DFT results

We ran DFT (LDA) on anatase TiO2 (I41/amd) (remark: without LO-TO splitting) and found that its highest zone-center phonon frequency is 641 cm⁻¹. When it is measured, the highest zone-centre phonon is 639 cm⁻¹ (anatase, powder, Raman). We ran MACE-MPA-0 (machine-learned potential) on AuAlSSe (Pmn21) and found that its lowest optical phonon at the zone centre (negative if imaginary) is 20.68 cm⁻¹. We ran DFT (PBEsol) on TaWMo6 intermetallic (Pm) ((001) biaxial strain, ε = +1%) and found that its volume is 15.8 Å³ per atom. We ran PBE+D3(BJ) on W3MoS8 (tungsten molybdenum sulfide) (P-6m2) ([1-100]–[0001] shear strain: +0.75%) and found that its mean distance to the nearest neighbour is 2.405 Å, its shortest distance from W to its first shell of neighbours is 2.407 Å and its longest distance from W to its first shell of neighbours is 2.408 Å. When wurtzite GaAs is calculated with DFT (LDA), the calculated band gap is 0.52 eV. When GaAs (ZnS type, F-43m) is measured, the band gap is 1.35 eV (298 K). We ran DFT (PBEsol) on MoFeCuZn intermetallic (P4mm) and found that its density of states within about 0.2 eV of the Fermi level is 0.610 states/eV per atom, its mean Fermi velocity is 3.473 10⁵ m/s, its spin polarisation near the Fermi level is -34.91 % and its largest spin moment on one atom is 2.412 μB. When Ba2CuMoSe6 (barium copper molybdenum selenide) (I4/m) is calculated with DFT (PBEsol), the formation energy is -0.89 eV per atom. We ran DFT (PBEsol) on fluorite-type SiO2 (Fm-3m) and found that its calculated smallest direct gap is 1.866 eV. In the lab, SiO2 (P42/mnm) shows an optical gap of 8.75 eV (single crystal, 290 K, optical absorption threshold). When quaternary Heusler MnCoNiSn (F-43m) is calculated with rVV10, the volume is 14.0 Å³ per atom. When SiC (R-3m) is calculated with optB88-vdW, the shear modulus (Hill average) is 168.2 GPa, the Young's modulus (Hill average) is 388.9 GPa, the elastic constant C11 is 464.4 GPa, the elastic constant C12 is 69.02 GPa and the elastic constant C13 is 37.47 GPa. In the lab, SiC (alpha, P63mc) shows a shear modulus of 180 GPa (ceramic, 298 K, sintered, nearly fully dense, B and C sintering aids). In the lab, SiC (α, P63mc) shows a Young's modulus of 466 GPa (ceramic, sintered, Hexoloy). When WMoN2 (tungsten molybdenum nitride) (Imm2) (+0.5% uniaxial strain parallel to [010]) is calculated with MACE-MPA-0 (machine-learned potential), the energy relative to the unstrained cell is 0.643 meV/atom and the uniaxial stress, positive in tension is 4.143 GPa. We ran MACE-MPA-0 (machine-learned potential) on Cu2ZnSiO4 (P-3m1) and found that its volume is 10.9 Å³ per atom. When fcc Ir (Fm-3m) (pressure: 12 GPa) is calculated with MACE-MPA-0 (machine-learned potential), the volume is 14.0 Å³ per atom. Experiment gives Ir (Fm-3m) at ambient pressure a volume of 14.15 Å³/atom (diffraction). When LaSi2 (P4132) is calculated with MACE-MPA-0 (machine-learned potential), the volume is 22.3 Å³ per atom. When SnSrTi2O6 (tin strontium titanium oxide) (P4mm) is calculated with LAK (remark: doubtful), the hole mass (harmonic mean over directions) is 0.771 m_e. When HfSSe (P2/m) (+1% [001] uniaxial strain, lateral dimensions fixed) is calculated with PET-OMat-S+D3(BJ) (machine-learned potential) (remark: without LO-TO splitting), the highest zone-center phonon frequency is 314 cm⁻¹. When CdMgC2S6 (R-3) is calculated with DFT (PBE), the volume is 19.8 Å³ per atom. We ran DFT (PBE) on MoZrCrN3 (molybdenum zirconium chromium nitride) (P3m1) (remark: not the ground state) and found that its density is 7.502 g/cm³, its mean distance to the nearest neighbour is 2.135 Å, its lattice constant a is 3.121 Å, its lattice constant c is 7.379 Å and its mean distance from the Mo site to its 6 nearest neighbours is 2.203 Å. We ran DFT (PBE) on HfTi3O8 (hafnium titanium oxide) (C2/m) ((100) biaxial strain, ε∥ = +2%, ε⊥ = 0) (remark: doubtful) and found that its mean electron effective mass is 0.97 electron masses. When PbF2 (lead fluoride) (Fm-3m) ((001) biaxial strain, ε∥ = +2.4%, ε⊥ = 0) is calculated with HSE06@PBE, the calculated smallest direct gap is 5.894 eV. Measurements on unstrained PbF2 (cubic, Fm-3m) find a band gap of 5.0 eV. We ran DFT (PBE) on GaAlP2 (gallium aluminum phosphide) (R3m) and found that its shear modulus (Hill average) is 49.07 GPa, its Young's modulus (Hill average) is 122.1 GPa, its elastic constant C11 is 153.8 GPa, its elastic constant C12 is 47.29 GPa and its elastic constant C13 is 37.85 GPa. When Ge2SbPO (Cm) ((100) biaxial strain, ε = -1.5%) is calculated with DFT (LDA), the volume is 20.6 Å³ per atom. When GaB5N5Sb (P3m1) is calculated with rev-vdW-DF2, the volume is 10.1 Å³ per atom. When CsAsCl4 (Cmmm) is calculated with DFT (PBEsol), the lowest optical phonon at the zone centre (negative if imaginary) is -136.2 cm⁻¹, the mean electronic relative permittivity is 3.470 and the long-wavelength refractive index (mean over directions) is 1.863. When HfWO5 (hafnium tungsten oxide) (I4mm) is calculated with DFT (r2SCAN), the calculated band gap is 1.99 eV. We ran GFN1-xTB (tight binding) on BiTe (bismuth telluride) (R-3m) (remark: doubtful: it relaxed to a cell whose proportions differ from the given one's by over 8%) and found that its volume is 28.9 Å³ per atom. In the lab, BiTe (P-3m1) shows a volume of 33.89 Å³/atom (diffraction). We ran PET-OMAD-S (machine-learned potential) on In2GaP3 (indium gallium phosphide) (P3m1) and found that its volume is 23.6 Å³ per atom. When cubic ReO3 is calculated with DFT (r2SCAN), the lattice constant a is 3.765 Å, the density is 7.284 g/cm³ and the mean distance to the nearest neighbour is 1.883 Å. As measured, it has a = 3.75 Å (cubic ReO3 type, approximate value) and a density of 7.38 g/cm³ (D0_9). When RuCoPtSi6 (ruthenium cobalt platinum silicide) (Imm2) ((100) biaxial strain, ε∥ = +1%, ε⊥ = 0) is calculated with WC, the density of states within about 0.2 eV of the Fermi level is 0.386 states/eV per atom. When Fe2CoNi intermetallic (P4/mmm) is calculated with DFT (PBE), the density of states within about 0.2 eV of the Fermi level is 1.221 states/eV per atom, the spin polarisation near the Fermi level is -75.41 %, the largest spin moment on one atom is 2.760 μB, the Drude plasma energy (mean over directions) is 6.047 eV, the Drude plasma energy (in the basal plane) is 6.077 eV and the Drude plasma energy (along c) is 5.987 eV. We ran DFT (PBE) on Sn6As3I2Cl (C2/m) (pressure: 0.5 GPa) and found that its longest distance from As to its first shell of neighbours is 2.957 Å and its change in volume is -1.338 %. When MgZnTe2 (magnesium zinc telluride) (P3m1) is calculated with PBE0, the calculated smallest direct gap is 2.926 eV.